Task: estimate the PBE+D3(BJ) result for SbGaSe2Te (Cm).
Answer: cell volume per atom 25.3 Å³ per atom

Task: estimate the PET-MAD-S 1.6 (machine-learned potential) result for ordered Ba0.5Sr0.5TiO3 (#225) (biaxially strained by +2% in the (111) plane).
Answer: cell volume per atom 12.7 Å³ per atom

Q: What does DFT-PBEsol give for 2H-CuGaO2?
A: The cell volume per atom is 10.9 Å³ per atom.
In experiments on CuGaO2 (R-3m), the volume is 11.32 Å³/atom (diffraction).

Task: estimate the PET-OMAD-S (machine-learned potential) result for HfZr2NbN4 (#65) (biaxially strained by +1.5% in the (001) plane).
Answer: cell volume per atom 11.6 Å³ per atom

Q: What does DFT-PBEsol give for RbPb2PBr2 (#187) (biaxially strained by -1% in the (0001) plane)?
A: The cell volume per atom is 30.9 Å³ per atom.

Q: What does PBE+D3(BJ) give for ordered HfS1.5Se0.5 (#156)?
A: The cell volume per atom is 22.1 Å³ per atom.

Q: What does PET-OMat-S (machine-learned potential) give for Ni2PAs (Amm2) (+1.5% uniaxial strain along [010])?
A: The cell volume per atom is 13.5 Å³ per atom.

Q: What does MACE-MPA-0+D3(BJ) (machine-learned potential) give for Mg2ZrGeO6 (#25)?
A: The cell volume per atom is 13.0 Å³ per atom.